HfTiNi2Ge2 [P-4m2] | r²SCAN | average volume per atom: 15.6 Å³ per atom
O12 Si3 W2(011) surface [P1] | r²SCAN | surface energy γ: 1.23 J/m^2
Mo1 O9 W2 [P2], temperature: 300 | HSE06 | phonon thermal conductivity along c at 300 K from Boltzmann transport calculations with the HSE06 hybrid functional: 3.41 W/m-K
Gd2 Mg1 O6 Si1 [P2₁/c] | r²SCAN | total magnetic moment per atom: 0.00 μB/atom
La2 O7 Sb2 [Fd-3m] | r²SCAN | theoretical density: 6.45 g/cc | signed distance to the hull of all other phases (positive above): 176 meV atom⁻¹ | cohesive energy E_c: 5.41 eV/atom | Fermi-level density of states: 0.34 per eV per atom
Si3 Ti5 [I4/mcm] | r²SCAN | average volume per atom: 15.4 Å³ per atom [experiment: Si3 Ti5 (P63/mcm): volume 15.57 Å³/atom (diffraction)]
CuSiTe3 [P-31m] | rev-vdW-DF2 | calculated E_gap: 0.00 eV
Ho1 S2 [P-1], temperature: 300 | Boltzmann equation in r²SCAN | average lattice thermal conductivity at 300 K from the Boltzmann transport equation with r2SCAN: 3.52 W/m-K | smallest principal value of the lattice thermal conductivity tensor at 300 K calculated with the r²SCAN functional: 2.38 W/m-K | κ_ph anisotropy (most conductive over least conductive direction) at T = 300 K in r2SCAN: 1.8 | mode-averaged phonon linewidth normalized by frequency at 300 K with the r2SCAN meta-GGA: 2.4 % | relative coherence contribution to the lattice thermal conductivity at 300 K (BTE, r2SCAN): 2.78 %